Calculated properties

SiZrTa2O8 [P-4m2, No. 115] / MACE-MPA-0 (machine-learned potential) (remark: without LO-TO splitting) / highest optical phonon frequency at Γ 656 cm⁻¹
MgTiO3 [C2/c, No. 15] / SevenNet-0 (machine-learned potential) (remark: without LO-TO splitting) / highest optical phonon frequency at Γ 821 cm⁻¹ [lab value: MgTiO3 (R-3): highest zone-centre phonon = 714 cm⁻¹ (powder, 293 K, Raman spectroscopy)]
L12 Fe3Pt [Pm-3m], +1% biaxial strain in the (001) plane / EAM (force field) (remark: without LO-TO splitting) / highest optical phonon frequency at Γ 267 cm⁻¹
L10 PtZn, (001) plane strained biaxially by +1%, remaining dimensions unchanged / DFT (PBE) (remark: without LO-TO splitting) / highest optical phonon frequency at Γ 181 cm⁻¹
HgInGaTe4 [I-4], +2.25% biaxial strain in the (001) plane, other dimensions held / DFT (r2SCAN) (remark: without LO-TO splitting) / highest optical phonon frequency at Γ 197 cm⁻¹
AuCuIn [F-43m] / PET-OMAD-S (machine-learned potential) (remark: without LO-TO splitting) / highest optical phonon frequency at Γ 155 cm⁻¹
CdZnS2 [R3m] / DFT (LDA) (remark: without LO-TO splitting) / highest optical phonon frequency at Γ 351 cm⁻¹
MgPbZrHfO6 [I-4, No. 82] / MACE-MPA-0+D3(BJ) (machine-learned potential) (remark: without LO-TO splitting) / highest optical phonon frequency at Γ 805 cm⁻¹